formula, space group, functional, result, experiment
Ag2Hf(PO4)2, P-3, r²SCANh, theoretical E_g^dir 4.45 eV; theoretical E_gap with SO coupling 4.29 eV; ρ 5.28 g cm⁻³; energy above the lowest-energy combination of other phases 46 meV/atom, -
cubic Rb₂NaScBr₆, Fm3̄m, HSE06, theoretical E_g^dir 4.52 eV, -
rhombohedral GaAlAsP, R3m, HSE06, theoretical E_g^dir 2.07 eV; ρ 3.88 g cm⁻³; energy above the lowest-energy combination of other phases 34 meV/atom, -
monoclinic CuZnGaSe₃, Cm, HSE06, theoretical E_g^dir 1.16 eV; theoretical E_gap with SO coupling 1.13 eV; ρ 5.35 g cm⁻³; energy above the lowest-energy combination of other phases 15 meV/atom, -
orthorhombic ZnAlSbTe, Pmn2₁, HSE06, theoretical E_g^dir 2.21 eV; theoretical E_gap with SO coupling 1.96 eV, -
roquesite (CuInS₂), -, HSE06, theoretical E_g^dir 1.19 eV; theoretical E_gap with SO coupling 1.18 eV, "band gap 1.5 eV (chalcopyrite, 298 K), band gap 1.55 eV (chalcopyrite, single crystal, 4.2 K, photoluminescence)"
triclinic BaGa₂SiS₆, P1, HSE06, theoretical E_g^dir 4.03 eV; theoretical E_gap with SO coupling 3.89 eV; ρ 3.52 g cm⁻³; energy above the lowest-energy combination of other phases 5 meV/atom, "BaGa2SiS6 (trigonal, R3): band gap 3.75 eV, density 3.622 g/cm³ (calculated from lattice parameters, X-ray)"
tetragonal AgGa₂AsSe₂, I4̄m2, HSE06, theoretical E_g^dir 0.92 eV, -
K2TeO4, I4/mmm, HSE06, theoretical E_g^dir 3.80 eV, -
trigonal Zr₂N₂S, P3̄m1, HSE06, theoretical E_g^dir 2.60 eV, -
orthorhombic Ba₃Sb₄, Fdd2, HSE06, theoretical E_g^dir 0.98 eV; theoretical E_gap with SO coupling 0.72 eV, -
orthorhombic Mg₂CdSe₃, Cmc2₁, r²SCAN, theoretical E_g^dir 2.56 eV, -